With HISS, we obtain for the (112̄0) surface of SnPb₂S₂Se [P3̄m1] (8.4 Å film) a calculated direct gap Eg,dir of 1.936 eV.

With HSE06, we obtain for Zn₂Cd₂MgSe₅ [R3m] a calculated direct gap Eg,dir of 1.833 eV.

Calculations on a nanosheet of BiSbS₂I₂ [Pmn2₁] (1 layer) with rev-vdW-DF2 (remark: doubtful: the k-points may have missed a band edge, or a crossing of bands) yield a calculated direct gap Eg,dir of 1.598 eV.

Calculations on a sheet of CoSeBr [C2/m] (1 layer) with HSE06 yield a calculated direct gap Eg,dir of 2.391 eV.

With rev-vdW-DF2, we obtain for AgP₂BiSe₆ [R3̄] a calculated direct gap Eg,dir of 1.206 eV. Measurements on it find a smallest direct gap of 1.67 eV (20 K, micro-thermoreflectance).

Calculations on a sheet of ZrSe2 [P-6m2] (3 layers) with r2SCAN+D3(BJ) yield a calculated direct gap Eg,dir of 1.252 eV. In experiments on bulk ZrSe2 (P-3m1), the smallest direct gap is 1.61 eV.

With HISS, we obtain for a nanosheet of TaOI₂ [C2/m] (2 layers) a calculated direct gap Eg,dir of 2.371 eV.

Calculations on the (110) surface of CdF₂ (cadmium fluoride) [P4₂/mnm] (10.8 Å film) with PBEsol yield a calculated direct gap Eg,dir of 2.441 eV. When bulk CdF2 (Fm-3m) is measured, the smallest direct gap is 8.4 eV.

With HSE06, we obtain for the (010) surface of KCNSe [P21/c] (3.7 Å film) a calculated direct gap Eg,dir of 4.464 eV.

With r²SCAN, we obtain for the (010) surface of UCaBa₂O₆ [P2₁/c] (9.1 Å film) a calculated direct gap Eg,dir of 1.593 eV.

Calculations on the (100) surface of Cs₂TeCl₄Br₂ [I4/mmm] (3.8 Å film) with HSE06 yield a calculated direct gap Eg,dir of 3.552 eV.

Calculations on a nanosheet of MoSTe [Imm2] (1 layer) with HSE06 yield a calculated direct gap Eg,dir of 1.663 eV.

With HSEsol, we obtain for BiGa₂SbO₈ [Cmmm] a calculated direct gap Eg,dir of 1.542 eV.

With HSE06, we obtain for HgNaPS₄ [I4̄] a calculated direct gap Eg,dir of 3.787 eV and a hole eff. mass (directional harmonic avg.) of 1.466 m₀.

With HISS, we obtain for a thin (112̄0)-oriented layer of CoCuK₂H₆ (about 11 Å thick (on the ordered crystal's own axes), with Br for the outermost H) a calculated direct gap Eg,dir of 2.165 eV.

With HISS, we obtain for CdBeSe₂ [Pna2₁] a calculated direct gap Eg,dir of 3.258 eV.

With r²SCAN, we obtain for Al₃InAs₂Sb₂ [R3m] a calculated direct gap Eg,dir of 0.822 eV.

With HSEsol, we obtain for Hf₃S₂SeTe₃ [R3] a calculated direct gap Eg,dir of 1.181 eV.

Calculations on the (001) surface of CoPSe (cobalt phosphoselenide) [P2₁3] (11.0 Å film) with r2SCAN+rVV10 yield a calculated direct gap Eg,dir of 0.303 eV.

With N12-SX, we obtain for a (110) film of LiCl (about 12 Å thick, with Ag for the outermost Li) a calculated direct gap Eg,dir of 3.407 eV.

With N12-SX, we obtain for the (010) surface of WMg₃O₆ [P2₁/c] (10.6 Å film) a calculated direct gap Eg,dir of 4.473 eV.

Calculations on a thin (010)-oriented layer of ZnCd₄S₅ (about 10 Å thick ({110} on the underlying cubic axes)) with LDA yield a calculated direct gap Eg,dir of 1.501 eV.

With HSE06, we obtain for the (100) surface of MgZn3O4 [I4/mmm] (6.4 Å film) a calculated direct gap Eg,dir of 3.395 eV. As measured, Mg0.25Zn0.75O (alloy, wurtzite, P63mc) has a band gap of 3.8 eV (film, 300 K, optical absorption).

With HSE06, we obtain for the (112̄0) surface of Cu₂MgSe₂ [R3̄m] (11.7 Å film) a calculated direct gap Eg,dir of 1.581 eV.

With HSE06, we obtain for a thin (100)-oriented layer of AuKBr₃ (about 11 Å thick (on the ordered crystal's own axes), with Cl for the outermost Br) a calculated direct gap Eg,dir of 0.842 eV.

Calculations on the (010) surface of RbTlCdSe2 [C2/m] (8.8 Å film) with PBEsol yield a calculated direct gap Eg,dir of 1.780 eV.

With GW (G0W0@r2SCAN), we obtain for Rb₂Te₅ [C2/m] a calculated direct gap Eg,dir of 1.514 eV.

With HSE12, we obtain for a nanosheet of As₂O₃ (arsenic trioxide) [P2₁] (2 layers) a calculated direct gap Eg,dir of 5.470 eV. Measurements on bulk As2O3 (monoclinic, P21/c) find a band gap of 4.0 eV.

Calculations on the (112̄0) surface of SnPbMgS₃ [P3m1] (4.0 Å film) with HSE06 yield a calculated direct gap Eg,dir of 3.143 eV.

Calculations on InCdCsP₂ [C2/m] with r²SCAN yield a calculated direct gap Eg,dir of 0.952 eV.

With PBEsol, we obtain for the (112̄0) surface of PbZnF₆ [R3̄] (13.1 Å film) a calculated direct gap Eg,dir of 1.940 eV.

Calculations on the (100) surface of AgBa₂SbO₆ [I4/m] (5.6 Å film) with r²SCAN yield a calculated direct gap Eg,dir of 0.306 eV.